DFT results

Formula & Symmetry & System & Method & Atomic volume [Å³ per atom] & experiment \\
\hline
ZrSeHBr & R3m, no. 160 & - & rev-vdW-DF2 & 19 & - \\
CaGeN & P4/nmm, no. 129 & - & r2SCAN meta-GGA & 16 & - \\
Mo6MgCd & P-4m2, no. 115 & periodic 2/2 multilayer & DFT (PBEsol) & 16 & - \\
Mg2YSiGe & Cmmm, no. 65 & periodic 1/1 multilayer & DFT (PBEsol) & 20 & - \\
KInS2 & C2, no. 5 & - & DFT (PBEsol) & 34 & KInS2 (C2/c): volume 27.91 Å³/atom (diffraction) \\
Fe3Cd & Pm-3n, no. 223 & - & r2SCAN meta-GGA & 14 & - \\
SnSb & Pmma, no. 51 & periodic 3/3 multilayer & HSE06 hybrid DFT & 28 & SnSb (Fm-3m): volume 28.79 Å³/atom (diffraction) \\
Sr2Cu2AlGaN2 & P4mm, no. 99 & periodic 1/1 multilayer & PET-MAD-S 1.6 (machine-learned potential) & 17 & - \\
Sb3TeS & P2/c, no. 13 & periodic 2/2 multilayer & r2SCAN meta-GGA & 30 & - \\
TaNi3Ga2 & P4/mmm, no. 123 & - & PET-OMat-S (machine-learned potential) & 13 & - \\
Hf4ZnSn & P4/mmm, no. 123 & periodic 1/1 multilayer & DFT-LDA & 20 & - \\
eta-AuSn4 & Ccce, no. 68 & - & PET-MAD-S 1.6 (machine-learned potential) & 26 & AuSn4 (Aea2): volume 24.84 Å³/atom (diffraction) \\